DFT results

ordered Hf0.5Zr0.5Ta0.5Nb0.5O4 (#35), +3% uniaxial deformation along [100], cell otherwise fixed | r²SCAN | mean nearest-neighbour distance 2.044 angstrom | shortest Ta–X distance (X in the first shell) 2.019 angstrom | longest Ta bond length in the first coordination shell 2.039 angstrom
cubic perovskite CsCdF3 (#221) | GW (G0W0@PBE) | theoretical direct band gap 6.998 eV
VN (#194) | PW91 | density of states within about 0.2 eV of the Fermi energy 0.392 states/eV per atom | average electron speed at the Fermi level 2.658 10⁵ m/s | total energy with respect to the WC structure type 97.70 meV/atom
ilmenite-type ZnTiO3 (R-3) | r²SCAN | m_h* (harmonic average over directions) 1.454 m_0
ordered Ga1.5Al0.5NSb (#35) | PBEsol | cell volume per atom 18 Å³/atom
HfNF (#216) | PBEsol | low-frequency dielectric constant 30
PbSi2CGe2 (P3m1) | PBEsol | density of states within about 0.2 eV of the Fermi energy 0.061 states/eV per atom
YScAlN3 (#44), (010) biaxial strain, ε = -3% | B3LYP (remark: doubtful: the step to a band edge, which was taken from another method's bands, may not hold here) | theoretical VBM–CBM gap 2.0 eV
LaNbCoAu (#38) | PET-OMat-S (machine-learned potential) | incompressibility 102 GPa
ordered Ba0.5Ca0.5Zr0.5Ti0.5O3 (#216) | PBEsol | CBM effective mass 0.57 m_0
TaPt7Si8 (#6) | PBEsol | cell volume per atom 15 Å³/atom
BaAlBO3F2 (P-62c), -0.75% uniaxial strain along [0001] | r²SCAN | mean transverse normal strain 0.127 %
ZnSe (#129), (001) biaxial strain, ε = +1.5% | PBEsol+D3(BJ)-ATM | lowest zone-center optical phonon frequency (negative if imaginary) 75.96 1/cm
4H-ZnS, (0001) biaxial strain, ε = -2.25% | Stillinger-Weber (force field) | cell volume per atom 19 Å³/atom [measured: unstrained ZnS (4-layer polytype, P63mc): volume 19.81 Å³/atom (diffraction)]
Hf2Ti2CN3 (#8), (001) plane strained biaxially by +1.6%, remaining dimensions unchanged | PBEsol | density of states within about 0.2 eV of the Fermi energy 0.371 states/eV per atom
CaMgTe4 (#14) | PBEsol | ΔH_f -0.8 eV per atom